Simulation summary

- CuScSi<sub>2</sub>O<sub>6</sub> (C2/c): PBEsol average electron effective mass 0.77 m_0
- molybdenum(IV) selenide, freestanding sheet: PBE electron affinity χ 3.88 eV
- YLuCl6 (C2), -1% uniaxial strain along [100]: PBE+D3(BJ) energy relative to the unstrained structure 0.194 meV per atom, σ<sub>uniaxial</sub> (tensile > 0) -0.211 GPa
- L12 TiCo<sub>3</sub>: r²SCAN (remark: doubtful) density of electronic states g(E) within roughly 0.2 eV on either side of the Fermi level 0.783 states/eV per atom, average Fermi velocity 2.959 10⁵ m/s, spin polarization around the Fermi energy -91.03 %, largest single-site spin moment (m<sub>max</sub>) 1.342 μ_B
- Al4TeSeS2 (P3m1), +1.5% uniaxial strain along [1-100]: r2SCAN+rVV10 calculated smallest direct gap 1.512 eV
- cubic cadmium monosulfide (F-43m), biaxially strained by -0.75% in the (110) plane: PBEsol (remark: doubtful) average electronic part of the relative permittivity 6.467, long-wavelength index of refraction (isotropic average) 2.543; vs experiment: unstrained CdS (hawleyite, F-43m): refractive index = 2.5 (at 589 nm); unstrained CdS (zincblende, F-43m): electronic permittivity = 5.27
- rock-salt TiN (Fm-3m), -1.5% biaxial strain in the (110) plane: GFN1-xTB (tight binding) cell volume per atom 9.0 A^3/atom; vs experiment: unstrained TiN (Fm-3m): volume = 9.51 Å³/atom (diffraction)
- Mg4As2O9 (P-3c1), P-3c1 order with 50% unlike pairs: HSE06+D3(BJ)-ATM calculated smallest direct gap 4.933 eV
- ordered CdS<sub>0.75</sub>Se<sub>0.25</sub> (C2/m), biaxially strained by -0.5% in the (001) plane: PBE+D3 density of electronic states g(E) within roughly 0.2 eV on either side of the Fermi level 0.062 states/eV per atom
- SbVSe<sub>4</sub>, freestanding sheet: HSE06 (remark: not the ground state; doubtful: this k-mesh is coarse for a metal) E<sub>vac</sub> − E<sub>F</sub> 6.01 eV
- K<sub>2</sub>Na<sub>3</sub>NiO<sub>4</sub> (Pmn2<sub>1</sub>): PBE+U unit-cell parameter a 7.618 angstrom, lattice parameter b 7.238 angstrom, c-axis lattice parameter 5.949 angstrom
- PbSi<sub>3</sub>CGe<sub>3</sub> (R3m): WC density of electronic states g(E) within roughly 0.2 eV on either side of the Fermi level 0.209 states/eV per atom
- tetragonal dimolybdenum boride (I4/mcm), biaxially strained by +1% in the (001) plane: PBEsol cell volume per atom 12.1 A^3/atom; vs experiment: unstrained Mo2B (I4/mcm): volume = 12.15 Å³/atom (diffraction)
- Ba2HfO4 (I4/mmm): PET-OMat-S (machine-learned potential) cell volume per atom 17.1 A^3/atom
- LiCuS (P63/mmc), +3% biaxial strain in the (0001) plane, other dimensions held: r²SCAN average electron effective mass 0.19 m_0
- Hf<sub>2</sub>ZrC<sub>3</sub> (P-3m1): PET-MAD-S 1.6 (machine-learned potential) cell volume per atom 12.7 A^3/atom